First-principles data

HSE06 predicts that Mg₃TiRh₄ in P4/mmm, #123 (remark: doubtful: it includes the strain energy of another functional's geometry) has an energy of formation of -0.85 eV/atom. HSE06 gives TiMo₃Si₂C₆ in P3m1, #156 (remark: doubtful: it includes the strain energy of another functional's geometry) an energy of formation of 0.24 eV/atom. PBEsol predicts that VWMoPd in P4/nmm, #129 has a calculated band gap of 0.00 eV. r2SCAN gives Ni₂AuIn₄ in R-3m, #166 an energy of formation of -0.17 eV/atom. HSE06 predicts that Sc₆AsP₂Sb₃ in C2/m, #12 (-1.5% biaxial (010) strain at constant perpendicular cell length) has a density of states within about 0.4 eV of the Fermi level of 0.144 states/eV per atom, an energy relative to the unstrained cell of 6.490 meV/atom and a mean in-plane stress, positive in tension of -3.257 GPa. PET-OMat-S (machine-learned potential) gives RuCu₃Ni₅ in I-4m2, #119 a lowest optical phonon at the zone centre (negative if imaginary) of 68.22 cm⁻¹. r2SCAN gives Lu₄ScIn₅ in P4/mmm, #123 a volume of 24.2 Å³/atom. rSCAN gives L12 VPd₃ (remark: doubtful: the cells may be in different spin or electronic states, so their differences needn't come from the stated change) a density of states within about 0.2 eV of the Fermi level of 1.208 states/eV per atom, a mean Fermi velocity of 2.344 10⁵ m/s, a spin polarisation near the Fermi level of 78.91 % and a largest spin moment on one atom of 1.667 μB. PBEsol gives Nb3W4Mo in P4/mmm (-3% uniaxial strain along [110], other dimensions held) a density of states within about 0.2 eV of the Fermi level of 0.471 states/eV per atom, an energy relative to the unstrained cell of 20.38 meV/atom and a uniaxial stress, positive in tension of -13.21 GPa. PBEsol+SOC gives LiUFe₄P₄ in Cmmm, #65 a density of states within about 0.2 eV of the Fermi level of 0.780 states/eV per atom. HSE06 predicts that Pb2ZnF6 in I4/mmm has a calculated smallest direct gap of 6.080 eV and a median energy of the optical transitions of 9.654 eV. SevenNet-l3i5 (machine-learned potential) gives Al₅Sb₃Se₃ in Pmm2, #25 (remark: without LO-TO splitting) a top optical phonon of 394 cm-1. B3LYP gives MgLi2SiS4 in Aem2 (remark: doubtful: it includes the strain energy of another functional's geometry) an energy relative to the I-42m order of 157.4 meV/atom. HSE06 gives Sc₄RhCo₂Ag in R-3m, #166 (remark: doubtful: a missing or small moment may come from starting with too little spin, or none) a volume of 16.6 Å³/atom. r2SCAN predicts that ZrCrGaC in P3m1, #156 has a density of 6.477 g/cm³, a mean distance to the nearest neighbour of 2.291 Å, a lattice constant a of 3.155 Å, a lattice constant c of 26.75 Å and a mean distance from the Cr site to its 3 nearest neighbours of 2.034 Å. PBEsol predicts that CrZr₂NbN₄ in C2/m, #12 has a net moment of 0.25 μB/atom. HSE06 predicts that magnesium acetylide in P4₂/mnm, #136 (+1.5% equibiaxial strain in (110)) has a mean electron mass of 0.42 m_e. GW (G₀W₀@HSE06) gives In₂CN₂O₂ in P6₃/mmc, #194 a calculated band gap of 3.85 eV. PBEsol predicts that NaInHfF₆ in P312, #149 (+3% equibiaxial strain in (10-10)) has a hole mass (harmonic mean over directions) of 1.589 m_e, an energy relative to the unstrained cell of 1.701 meV/atom and a mean in-plane stress, positive in tension of 0.761 GPa. HSE06 predicts that CoAg₇ in Fm-3m, #225 (at the lattice parameters of CoPd₇) has a net moment of 0.25 μB/atom. vdW-DF-C09 predicts that LiNbRhTl in F-43m, #216 has a mean electron mass of 0.32 m_e. r2SCAN+rVV10 gives C₆Cl₄O₂ in P2₁/c, #14 (-0.75% equibiaxial strain in (001)) a volume of 16.2 Å³/atom. Experiment gives unstrained C6Cl4O2 (P21/c) a volume of 16.71 Å³/atom (123 K, diffraction). HSE06 gives PbCd₆Te₇ in R3m, #160 a calculated band gap of 1.58 eV. r2SCAN+D3(BJ) gives CuAgIrBr₆ in R3, #146 (-1.2% equibiaxial strain in (0001)) a density of states within about 0.2 eV of the Fermi level of 0.681 states/eV per atom, a spin polarisation near the Fermi level of -78.50 %, a largest spin moment on one atom of 0.391 μB, an energy relative to the unstrained cell of 1.906 meV/atom and a mean in-plane stress, positive in tension of -1.021 GPa. PET-MAD-S 1.6 (machine-learned potential) predicts that K₃RbMgP₂ in R3m, #160 has an elastic constant C44 of 3.98 GPa, a Poisson's ratio (Hill average) of 0.330, a longitudinal speed of sound in a polycrystal of 3.716 km/s, a transverse speed of sound in a polycrystal of 1.870 km/s and an elastic Debye temperature of 186.1 K. r2SCAN predicts that LaLuCu₂O₅ in Cm, #8 (uniaxially strained by +3.6% along [010], zero transverse strain) has a density of states within about 0.2 eV of the Fermi level of 0.281 states/eV per atom, an energy relative to the unstrained cell of 12.24 meV/atom and a uniaxial stress, positive in tension of 8.410 GPa. rev-vdW-DF2 predicts that ZnPbTi₄N₂ in P-6m2, #187 has a calculated band gap of 0.00 eV. rev-vdW-DF2 predicts that NbSn2S5Se in P3m1 has a density of states within about 0.2 eV of the Fermi level of 0.278 states/eV per atom. SOGGA gives InB₃NP₃ in Pm, #6 (at a pressure of 3 GPa) a density of states within about 0.2 eV of the Fermi level of 0.194 states/eV per atom. r2SCAN+D3(BJ) gives HfSnSe₄ in P-1, #2 a calculated band gap of 0.00 eV. PBEsol gives FeMn₂Te₄ in C2/m, #12 a density of 7.727 g/cm³, a mean distance to the nearest neighbour of 2.619 Å, a lattice constant a of 12.81 Å, a lattice constant b of 3.959 Å, a lattice constant c of 6.687 Å and a β of the conventional cell of 121.0 °. HSE06 gives Pd₆AuPt in P4/mmm, #123 an energy of formation of -0.04 eV/atom.